GeSi<sub>2</sub> [P-3m1], -2.4% strain applied along the [1-100] axis by GFN1-xTB (tight binding) → V/N 22.5 A^3/atom
rutile SnO<sub>2</sub> [P4<sub>2</sub>/mnm], shear strain of +1.5% between the [100] and [001] directions by PBE → strain-induced change in total energy 0.755 meV per atom, shear stress 1.271 GPa
Ba2FeTaO6 [Fm-3m] by LDA → max. atomic spin moment m<sub>s</sub> 3.832 μ_B
ZrWSi [P3m1] by PW91 → density of states N(E) averaged over approximately E<sub>F</sub> ± 0.2 eV 0.555 states/eV per atom, average band velocity magnitude at E<sub>F</sub> 3.847 10⁵ m/s
RuCoGeAl [P4mm] by PBE → volumetric mass density 8.364 g/cm3, mean NN distance 2.538 Å, lattice constant a 2.985 Å, lattice parameter c 5.785 Å, average Ge-site bond length (14 nearest neighbors) 2.718 Å
CuAu-ordered InGaSb2 [P-4m2] by r2SCAN (remark: without LO-TO splitting) → top zone-centre optical mode 197 cm^-1
ScGa2AlN4 [P-42m] by PBEsol (remark: without LO-TO splitting) → top zone-centre optical mode 692 cm^-1
B2 ZrRu [Pm-3m] by r2SCAN → V/N 17.3 A^3/atom [measured: volume 17.16 Å³/atom (diffraction)]
Mo2Te3S, sheet, +4.8% biaxial strain in its plane by HSE06@PBE → theoretical band gap E<sub>g</sub> 0.83 eV
Co<sub>2</sub>Pd [P-3m1], -3% (0001) biaxial strain by MACE-MPA-0 (machine-learned potential) (remark: without LO-TO splitting) → top zone-centre optical mode 260 cm^-1
Pb<sub>2</sub>ZrTiO<sub>6</sub> [R3m], -3% strain applied along the [0001] axis by PBE0 → theoretical band gap E<sub>g</sub> 4.81 eV
Be<sub>2</sub>MnCo [Fm-3m] by LDA → V/N 8.7 A^3/atom
Y<sub>3</sub>LuO<sub>6</sub> [Cm] by MACE-MPA-0 (machine-learned potential) → E<sub>f</sub> -3.67 eV atom⁻¹
GaAlO<sub>3</sub> [R32] by HSE06@PBE → theoretical minimum direct band gap 5.573 eV [measured: GaAlO3 (alloy, R-3c): band gap 6.45 eV (film, XPS energy-loss onset)]
Ti<sub>3</sub>InN<sub>4</sub> [Pm-3m] by GFN1-xTB (tight binding) (remark: without LO-TO splitting) → top zone-centre optical mode 727 cm^-1
ordered Sn<sub>0.5</sub>Ge<sub>0.25</sub>Si<sub>0.25</sub> [Pmm2] by GFN1-xTB (tight binding) (remark: without LO-TO splitting) → top zone-centre optical mode 345 cm^-1
Ga2AlN3 [P3m1], +0.75% biaxial strain in the (0001) plane by HSE06@PBE → theoretical band gap E<sub>g</sub> 3.64 eV [measured: Ga2AlN3 (alloy, P63mc): band gap 4.09 eV (film, photoluminescence peak)]
ZrMoN<sub>2</sub> [P-6m2], +1% (0001) biaxial strain by PBEsol → density of states N(E) averaged over approximately E<sub>F</sub> ± 0.2 eV 0.265 states/eV per atom, average band velocity magnitude at E<sub>F</sub> 2.328 10⁵ m/s, strain-induced change in total energy 3.711 meV per atom, average in-plane stress (tensile positive) 5.837 GPa
CaZn<sub>4</sub>Cu [Cmmm] by WC → density of states N(E) averaged over approximately E<sub>F</sub> ± 0.2 eV 0.423 states/eV per atom
ordered Mo<sub>5</sub>Ge<sub>1.5</sub>Si<sub>1.5</sub> [Fmm2] by PBE → longest center-to-vertex distance in the Si coordination polyhedron 2.824 Å
Hg<sub>3</sub>S<sub>2</sub>Te [P3m1] by WC → V/N 28.3 A^3/atom
GeO2 [Pccn], +4.5% biaxial strain in the (001) plane by PET-OMAD-S+D3(BJ) (machine-learned potential) → V/N 16.4 A^3/atom [measured: unstrained GeO2 (P42/mnm): volume 9.26 Å³/atom (diffraction)]
Hf<sub>5</sub>ZrN<sub>6</sub> [P-6m2], -1.2% (11-20) biaxial strain by MACE-MPA-0 (machine-learned potential) → V/N 11.6 A^3/atom
CoPtNi [Imm2] by PBEsol → density of states N(E) averaged over approximately E<sub>F</sub> ± 0.2 eV 0.953 states/eV per atom, average band velocity magnitude at E<sub>F</sub> 3.225 10⁵ m/s, electron spin polarization in an energy window around E<sub>F</sub> -60.37 %, max. atomic spin moment m<sub>s</sub> 1.825 μ_B